According to DFT (r2SCAN), brannerite-type ZnV<sub>2</sub>O<sub>6</sub> (C2/m) has a cell length a of 9.260 Å, a b lattice parameter of 3.496 Å, a mass per unit volume of 4.431 g cm⁻³, an average nearest-neighbor distance of 1.746 Å, a lattice parameter β (conventional cell) of 112.0 deg and a longest O bond length in the first coordination shell of 1.844 Å. In the lab, it shows a = 9.245, b = 3.528, c = 6.573 Å (powder XRD, on the paper's own axes). In the lab, ZnV2O6 (C2) shows a density of 4.38 g/cm³ (single crystal, X-ray density).